Computed values

Th5CdAs2Se2 (R-3m) was studied in r2SCAN+rVV10, where its cell volume per atom equals 27.5 Å3/atom.
Ge5 Te3 (R-3m) was studied in r2SCAN+rVV10, where its cell volume per atom equals 26.9 Å3/atom.
Within DFT-r2SCAN, Al1 Ca2 F13 Li9 N1 (I4/mmm) is found to have a cell volume per atom of 9.3 Å3/atom.
Within r2SCAN+rVV10, SnSe2 (Pa-3) is found to have a cell volume per atom of 29.0 Å3/atom. Measurements on SnSe2 (P-3m1) find a volume of 25.64 Å³/atom (diffraction).